Task: estimate the HSE06 hybrid DFT result for Hf₃Ti₂Nb₅O₁₅N₅ (space group P2₁, monoclinic).
Answer: formation energy -2.58 eV per atom

Task: estimate the r2SCAN+rVV10 result for RbK₂Bi₃S₆ (space group P-3m1, trigonal).
Answer: formation energy -0.95 eV per atom

Task: estimate the HSE06 hybrid DFT result for Mg₁₁CdO₁₂ (space group P4/mmm, tetragonal).
Answer: formation energy -2.61 eV per atom

Q: What does r2SCAN meta-GGA give for Bi2WO6 (space group Pca21)?
A: The formation energy is -1.84 eV per atom.
Experimentally, it has a formation enthalpy of -1441 kJ/mol (oxide-melt solution calorimetry).

Q: What does HSE06 hybrid DFT give for RuOs₃Al₁₂ (space group P-6m2, hexagonal)?
A: The formation energy is -0.58 eV per atom.

Task: estimate the HSE06 hybrid DFT result for Ga₁₁O₁₅N (space group P1, triclinic).
Answer: formation energy -1.81 eV per atom

Task: estimate the r2SCAN meta-GGA result for YZr3Pt4Sn3Sb (space group P-43m).
Answer: formation energy -1.18 eV per atom

Task: estimate the r2SCAN+rVV10 result for (ClF₂)(PF₆) (space group P-1, triclinic).
Answer: formation energy -2.00 eV per atom
When (ClF2)(PF6) (phase not stated) is measured, the formation enthalpy is -436.7 kcal/mol (298 K).

Q: What does r2SCAN+rVV10 give for Pt₂SnSb₂Te (space group P2₁, monoclinic)?
A: The formation energy is -0.55 eV per atom.

Task: estimate the r2SCANh result for ZnWO₃F₂ (space group Pmma, orthorhombic) (no spin).
Answer: formation energy -2.32 eV per atom

Task: estimate the r2SCAN meta-GGA result for hexagonal gallium(III) sulfide.
Answer: formation energy -0.81 eV per atom
When Ga2S3 (Cc) is measured, the formation enthalpy is -122.8 kcal/mol, or -1.065 eV/atom (298 K).

Q: What does vdW-DF-cx give for Lu₂ZrS₅ (space group Pnma, orthorhombic)?
A: The formation energy is -1.94 eV per atom.

Task: estimate the HSE06 hybrid DFT result for Pb₂BiMgTiNbO₉ (space group P3c1, trigonal).
Answer: formation energy -2.14 eV per atom

Q: What does r2SCAN meta-GGA give for Na₇C₈S₃ (space group Pmm2, orthorhombic)?
A: The formation energy is -0.59 eV per atom.

Q: What does r2SCAN meta-GGA give for Ag2CdGeS4 (space group I-42m)?
A: The formation energy is -0.43 eV per atom.

Q: What does r2SCAN meta-GGA give for Pt₅HgZn₄ (space group Cmcm, orthorhombic)?
A: The formation energy is -0.51 eV per atom.